Simulation summary

r2SCAN gives KNaSiF6 [P4/nmm, tetragonal] an average volume per atom of 14 Å^3/atom. In the lab, KNaSiF6 (Pnma) shows a volume of 13.94 Å³/atom (diffraction).
r2SCAN gives YRh3In2 [P-3m1, trigonal] an average volume per atom of 17 Å^3/atom.
r2SCAN gives La2SbTe [R-3m, rhombohedral] an average volume per atom of 35 Å^3/atom.
r2SCAN+rVV10 gives ThCBr [C2/m, monoclinic] an average volume per atom of 23 Å^3/atom.